DFT results

Within PBE+U, orthorhombic strontium gadolinium thallium phosphide SrGd2Tl2P4 (Pnnm, No. 58) is found to have a volume of 27.8 Å3/atom.

trigonal titanium tin sulfide TiSnS4 (P-3m1, No. 164) was studied in optB88-vdW, where its volume equals 21.4 Å3/atom.

Within CHGNet 0.3.0 (machine-learned potential), CsCl-type LaHg (Pm-3m) (-1.5% biaxial strain in the (001) plane) is found to have a lowest optical phonon frequency at Γ (imaginary shown as negative) of 64.35 cm-1.

Within DFT-PBE, hexagonal Sc2Zn2CP2 (P-6m2, No. 187) ((0001) in-plane biaxial strain of -3.6%) is found to have a lattice parameter along the a axis of 3.672 angstrom, a c-axis lattice parameter of 9.673 angstrom, a mass density of 4.331 g/cm³, a mean nearest-neighbor separation of 2.235 angstrom, a minimum distance from Sc to its nearest neighbors of 2.120 angstrom and a longest Sc–neighbour distance in the first coordination sphere of 2.836 angstrom.

h-gallium telluride was studied in PBEsol+D3(BJ), where its DOS at EF equals 0.016 states/eV per atom.

Within GFN1-xTB (tight binding), monoclinic ordered Ge0.5Si2.5N4 (Pm, No. 6) ((010) in-plane biaxial strain of +1.5%) is found to have a volume of 11.8 Å3/atom.

BiScO3 (R3m) was studied in DFT-PBEsol (remark: doubtful: it includes the strain energy of another functional's geometry), where its formation energy equals -2.39 eV/atom.

TaNb3N4 (Pmm2) was studied in PET-OMat-S (machine-learned potential), where its formation energy equals -1.16 eV/atom.

Within DFT (LDA), orthorhombic intermetallic CoAl2 (Cmmm, No. 65) (pressure: 5 GPa) is found to have a density of states within about 0.2 eV of the Fermi energy of 0.410 states/eV per atom.

Within DFT (LDA), trigonal palladium tungsten telluride PdWTe4 (P-3m1, No. 164) (remark: doubtful: it includes the strain energy of another functional's geometry) is found to have a formation energy of 0.00 eV/atom.

rhombohedral copper indium iodide CuInI4 (R-3m, No. 166) was studied in optB88-vdW, where its density of states within about 0.4 eV of the Fermi energy equals 0.856 states/eV per atom.

Within DFT-PBE, L12 AuCu3 (Pm-3m) (at 8 GPa) is found to have a volume of 12.9 Å3/atom. In the lab, AuCu3 (Pm-3m) at ambient pressure shows a volume of 13.08 Å³/atom (diffraction).

Ga2AlBN4 (P3m1) was studied in MACE-MPA-0 (machine-learned potential), where its C11 equals 234.2 GPa, its C12 equals 237.5 GPa, its C13 equals 91.57 GPa, its C33 equals 457.5 GPa and its C44 equals 77.65 GPa.

Within MACE-MPA-0 (machine-learned potential), tetragonal sodium manganese arsenide NaMnAs (P4/nmm, No. 129) (+6.75% shear, axes [110] and [001]) (remark: doubtful: it relaxed to a cell whose proportions differ from the given one's by over 8%) is found to have an E(ε) − E(0) of 6.474 meV/atom and a shearing stress (τ) of 1.601 GPa.

Within DFT-r2SCAN, monoclinic ZrGeSi2O8 (C2/m, No. 12) (+2.4% biaxial (001) strain at constant perpendicular cell length) is found to have an orientationally averaged effective hole mass (harmonic average) of 1.568 m_e, an E(ε) − E(0) of 19.69 meV/atom and a mean in-plane stress σ∥ (positive = tensile) of 13.89 GPa.

Within DFT-r2SCAN, trigonal barium zinc vanadium oxide BaZn2V2O8 (P-3m1, No. 164) is found to have a magnetic moment of 0.00 μ_B/atom.

Na4CuPdF8 (P-1) (+1.2% biaxial strain in the (001) plane) was studied in MACE-MPA-0+D3(BJ) (machine-learned potential), where its E(ε) − E(0) equals 0.805 meV/atom and its mean in-plane stress σ∥ (positive = tensile) equals 0.811 GPa.

Within optB88-vdW, tetragonal niobium phosphide (NbP) (I41md, No. 109) (pressure: 6 GPa) is found to have a volume of 15.8 Å3/atom.

Within HSE06@PBE, KLiNb2O6 (R3) is found to have a calculated Eg of 4.47 eV.

Within EAM (force field), orthorhombic intermetallic Ni3Ag3Al2 (Pmm2, No. 25) (+2% biaxial (001) strain at constant perpendicular cell length) is found to have an E(ε) − E(0) of 8.707 meV/atom and a mean in-plane stress σ∥ (positive = tensile) of 4.411 GPa.

A two-dimensional structure of BiSbSeTe2 (in-plane uniaxial ε = +0.8%, ⊥ shortest lattice translation) was studied in MACE-MPA-0 (machine-learned potential), where its E(ε) − E(0) equals 0.300 meV/atom and its in-plane uniaxial stress (+ tensile, − compressive) equals 0.375 N/m.

Cr3Si-type Nb3Sb ((001) in-plane biaxial strain of -2.4%) was studied in CHGNet 0.3.0 (machine-learned potential), where its E(ε) − E(0) equals 15.96 meV/atom and its mean in-plane stress σ∥ (positive = tensile) equals -6.121 GPa.

monoclinic tantalum niobium carbide Ta2Nb4C3 (C2/m, No. 12) (C2/m site ordering, fraction of unlike pairs = 44%) was studied in WC (remark: doubtful: it includes the strain energy of another functional's geometry), where its E − E(C2/m order, 50% unlike pairs) equals -0.150 meV/atom.

Within DFT-PBE, cubic Ba3NSb (Pm-3m, No. 221) (fixed Sr3NSb cell) is found to have a lowest optical phonon frequency at Γ (imaginary shown as negative) of -284.1 cm-1.

cubic intermetallic TaRu3 (Pm-3m, No. 221) was studied in DFT (LDA), where its density of states within about 0.2 eV of the Fermi energy equals 1.133 states/eV per atom and its mean Fermi speed equals 4.777 10⁵ m/s.

Within DFT-PBEsol, tetragonal ordered Sc0.6Al0.4N (I4/mmm, No. 139) is found to have a volume of 10.2 Å3/atom.

Within RPBE, rhombohedral intermetallic Co3NiCu (R3m, No. 160) (+1.6% [0001] uniaxial strain) is found to have a magnetic moment of 1.09 μ_B/atom.

Within DFT-PBE, trigonal iron cobalt selenide Fe5CoSe6 (P-3m1, No. 164) (-0.75% [11-20] uniaxial strain) is found to have a lattice parameter along the a axis of 3.806 angstrom, a c-axis lattice parameter of 15.17 angstrom, a mass density of 7.124 g/cm³, a mean nearest-neighbor separation of 2.485 angstrom, a minimum distance from Se to its nearest neighbors of 2.495 angstrom and a longest Se–neighbour distance in the first coordination sphere of 2.593 angstrom.

Within PET-OMAD-S (machine-learned potential), WC-type molybdenum phosphide (uniaxial ε_[0001] = +1.6%, ε⊥ = 0) is found to have an E(ε) − E(0) of 4.689 meV/atom and a tension-positive uniaxial stress of 6.558 GPa.

tetragonal PbTiO3 (P4mm) (-1% biaxial strain in the (001) plane) was studied in DFT-r2SCAN, where its volume equals 13.3 Å3/atom. In experiments on unstrained PbTiO3 (P4mm), the volume is 12.63 Å³/atom (diffraction).

Within DFT-PBE, hexagonal intermetallic ScV6Sn6 (P6/mmm, No. 191) is found to have a largest on-site spin moment of 0.000 μ_B.

alpha-quartz-type GaAsO4 (P3121) was studied in DFT-PBEsol, where its electron effective mass equals 0.42 m_e.